Compound & Symmetry & System & Functional & Remark & Volume [Å³ per atom] & experimental value \\
\hline
ordered ZnSn$_{0.5}$Si$_{0.25}$Ge$_{0.25}$N$_{2}$ & P1, triclinic & ε$_{biax}$ = -1% in the (001) plane & PBE & - & 12.3 & - \\
ordered Ta$_{0.75}$Nb$_{0.25}$C & I4/mmm, tetragonal & -2.25% [100] uniaxial strain & PET-MAD-S 1.6 (machine-learned potential) & - & 11.0 & - \\
CsCl-type RuGa & - & - & PBEsol & - & 13.4 & volume = 13.64 Å³/atom (diffraction) \\
Ga2InP3 & P3m1 & -1.5% biaxial strain in the (0001) plane & PBEsol & - & 21.3 & - \\
Li2NbBiO6 & R-3 & +1.6% biaxial strain in the (0001) plane & PBEsol & - & 11.4 & - \\
ordered W$_{0.5}$Mo$_{0.5}$SSe & P-6m2, hexagonal & P = 4 GPa & GFN1-xTB (tight binding) & - & 17.1 & - \\
HfTiO4 & Pmmn & - & PBE+U & - & 10.8 & - \\
VWCN & P3m1, trigonal & - & PBEsol & - & 9.5 & - \\
cubic perovskite LaCoO$_{3}$ & - & - & WC & - & 10.9 & volume = 11.15 Å³/atom (diffraction) \\
fluorite-type CoSi2 & Fm-3m & +1% biaxial strain in the (001) plane & RPBE & - & 13.2 & unstrained CoSi2 (Fm-3m): volume = 12.87 Å³/atom (diffraction) \\
CoNiCu & C2, monoclinic & - & MACE-MPA-0 (machine-learned potential) & - & 11.3 & - \\
WMo3S8 & P-6m2 & +0.75% uniaxial strain along [11-20] & GFN1-xTB (tight binding) & doubtful: it relaxed to a cell whose proportions differ from the given one's by over 8% & 17.6 & - \\